Crystal	Symmetry	Case	Method	Remark	Result	measured
Y3NiIn5	-	(10-10) film, about 13 Å thick (on the ordered crystal's own axes)	DFT (LDA)	-	density of states within about 0.2 eV of the Fermi level 0.555 states/eV per atom	-
O8 P2 Sr1 Zr1	P-1	Y-on-Zr substitution (Y_Zr), 1/4 substitution	DFT-r2SCAN	-	lattice constant a 5.190 Å; lattice constant b 7.759 Å; lattice constant c 7.999 Å; mean distance from the doped site to its 7 nearest neighbours 2.289 Å; change in volume per atom 2.166 %	-
Al6 Co4 Cu4 Ir1 Pt1	Fmm2	-	MGGAC	-	density of states within about 0.4 eV of the Fermi level 0.446 states/eV per atom	-
Al3 Ga2 N5 (100)	C2/m	film thickness 9.8 Å	DFT (LDA)	-	calculated band gap 1.87 eV	Al0.6Ga0.4N (alloy, wurtzite, P63mc): band gap = 4.72 eV (film, 295 K, optical transmission)
Rb2 Sn1 Sr1 Te4 (001)	I-42m	film thickness 11.9 Å	DFT (LDA)	doubtful: it includes the strain energy of another functional's geometry	surface energy 0.51 J/m2	-
antifluorite magnesium germanide (110)	-	film thickness 6.7 Å	HISS	-	ionization energy 4.29 eV	-
Sr3MoO6	P21/c	Se substituting for O (site 3 of 3), 1 in 24	r2SCAN+rVV10	-	calculated widest gap near the Fermi level 2.040 eV; calculated gap between filled and empty levels 2.040 eV	-
Al3 Pd1 Ta2	P63/mmc	neutral antisite Al on the Pd sublattice (Al_Pd), calculated in a cell of 36 atoms	rMS-RPBEl	-	density of states within about 0.4 eV of the Fermi level 0.354 states/eV per atom	-